Simulation summary

At the DFT-PBE level, Ba2AlTaO6 (space group Fm-3m) shows a formation energy from the elements of -2.99 eV per atom.
At the DFT-PBEsol level, PbCdSSe (space group R3m) shows a formation energy from the elements of -0.51 eV per atom.
In the lab, Fe3Al (Fm-3m) shows a formation enthalpy of -78 kJ/mol (assessed experimental data). At the DFT (LDA) level, L12 triiron aluminide (space group Pm3̄m, cubic) (ferromagnetic) (remark: doubtful: it includes the strain energy of another functional's geometry) shows a formation energy from the elements of -0.17 eV per atom.
According to rVV10, trigonal GeSi₃C₃Sn (space group P3m1, trigonal) has a formation energy from the elements of 0.00 eV per atom.
Experimentally, Cs2SiF6 (Fm-3m) has a formation enthalpy of -2801 kJ/mol, or -3.226 eV/atom (298 K). At the DFT-PBEsol level, cubic Cs₂SiF₆ (cesium fluorosilicate) (space group Fm3̄m, cubic) shows a formation energy from the elements of -3.22 eV per atom.
At the DFT-r2SCAN level, Zr2TiSe6 (space group P-3m1) (remark: doubtful: it includes the strain energy of another functional's geometry) shows a formation energy from the elements of -1.11 eV per atom.
At the PET-OMat-S (machine-learned potential) level, cubic AgMo₂Te₄ (space group Fd3̄m, cubic) shows a formation energy from the elements of 0.07 eV per atom.
According to SevenNet-l3i5 (machine-learned potential), orthorhombic TaTlO₄ (space group Cmc2₁, orthorhombic) (remark: doubtful) has a formation energy from the elements of -1.91 eV per atom.
According to rSCAN, CdZnSSe (space group Cm) (remark: doubtful: it includes the strain energy of another functional's geometry) has a formation energy from the elements of -0.82 eV per atom.
At the MACE-MPA-0+D3(BJ) (machine-learned potential) level, hexagonal Y₄As₂S₃ (space group P6̄m2, hexagonal) shows a formation energy from the elements of -1.63 eV per atom.
According to DFT-r2SCAN, tetragonal Co₃RhFe₄ (space group P4/mmm, tetragonal) has a formation energy from the elements of -0.21 eV per atom.
According to rev-vdW-DF2, trigonal ordered W₀.₅Mo₀.₅Se₀.₅S₀.₅Te (space group P3m1, trigonal) has a formation energy from the elements of -0.43 eV per atom.
At the PBE+D3(BJ) level, trigonal NbHfSe₂Te₂ (space group P3m1, trigonal) shows a formation energy from the elements of -0.76 eV per atom.
According to MACE-MPA-0 (machine-learned potential), monoclinic ordered PtNiGe₀.₇₅Si₁.₂₅ (space group Pm, monoclinic) has a formation energy from the elements of -0.51 eV per atom.
In experiments on LaS2 (phase not stated), the formation enthalpy is -148.3 kcal/mol (298 K). According to DFT-r2SCAN, LaS2 (space group P4/nmm) (remark: doubtful: it includes the strain energy of another functional's geometry) has a formation energy from the elements of -2.05 eV per atom.
At the DFT-PBE level, monoclinic ordered IrGe₀.₂₅Si₀.₇₅ (space group Pm, monoclinic) shows a formation energy from the elements of -0.58 eV per atom.
At the PET-MAD-S 1.6 (machine-learned potential) level, trigonal Pb₄SnC₃Ge₂ (space group P3m1, trigonal) shows a formation energy from the elements of 1.04 eV per atom.
At the DFT-PBEsol level, trigonal MoTaN₂ (space group P3m1, trigonal) shows a formation energy from the elements of -0.59 eV per atom.
Measurements on Sc2O3 (cubic, Ia-3) find a formation enthalpy of -1909 kJ/mol. According to DFT-PBEsol, rhombohedral Sc₂O₃ (scandia) (space group R3̄c, rhombohedral) has a formation energy from the elements of -3.63 eV per atom.
According to MACE-MPA-0 (machine-learned potential), 2H-copper indium oxide has a formation energy from the elements of -1.28 eV per atom.
According to PBE+D3(BJ), hexagonal AlGa₂P₃ (space group P6₃mc, hexagonal) has a formation energy from the elements of -0.50 eV per atom.
At the DFT-PBEsol level, CdZn2O3 (space group P63mc) shows a formation energy from the elements of -1.28 eV per atom.
According to rev-vdW-DF2, rhombohedral BiSnSbSe₄ (space group R3m, rhombohedral) has a formation energy from the elements of -0.35 eV per atom.
At the PBE+D3(BJ) level, WSSe (space group P3m1) shows a formation energy from the elements of -0.75 eV per atom.